[LDA] In3PAs2 (space group C2), (100) surface, 18.9 Å film: mean nearest-neighbor separation = 2.547 Å, slab thickness between the outermost nuclei = 17.48 Å, smallest interatomic separation = 2.492 Å
[SevenNet-0 (machine-learned potential)] CsCl-type NiMn, (110) slab, t_film = 16.3 Å: γ_surf = 1.4 J/m^2
[MACE-MPA-0 (machine-learned potential)] hafnium(IV) oxide (space group P21212), (010) slab, t_film = 7.7 Å: γ_surf = 2.5 J/m^2
[PBE] NbPSe (space group C2/m): electronic density of states near the Fermi level (within about 0.4 eV) = 0.490 states/eV per atom
[LDA] VPtSi (space group F-43m): electronic density of states near the Fermi level (within about 0.2 eV) = 0.864 states/eV per atom, average vF = 1.747 10⁵ m/s, spin polarization ratio near the Fermi energy = 86.11 %, largest local spin magnetic moment μ_spin = 0.906 μB
[PBEsol] SnGeSeTe (space group R3m) (remark: doubtful: the gap is so narrow that the bands may be inverted): electron effective mass = 0.11 m_0
[PBE] Hf3NbC4 (space group R-3m), neutral Hf vacancy (site 2 of 2), 32-atom supercell, referenced to the pure elements: defect formation energy = 8.8 eV
[LDA] 9R-zinc monosulfide (space group R3m): atomic volume = 19 A^3/atom [experiment: ZnS (10-layer polytype, P63mc): volume 19.76 Å³/atom (diffraction)]
[PBE] rock-salt InN (space group Fm-3m), (110) surface, 21.4 Å film: calculated Eg = 0.0 eV [experiment: bulk InN (phase not stated): band gap 0.7 eV (typical value)]
[LDA] PtCu4 (space group Immm), neutral Pt on the Cu site (next to 8 Cu and 4 Pt), supercell size: 35 atoms, chemical potential limit: Cu-rich (remark: doubtful: it includes the strain energy of another functional's geometry): defect formation energy = 0.0 eV
[LDA] CdSiN2 (space group R3m), (11-20) slab, t_film = 9.5 Å: ionization potential = 5.4 eV
[PW91] cobalt metal, film, in (0001) orientation,, approximately 12 Å thick: magnetic moment = 1.6 Bohr magnetons per atom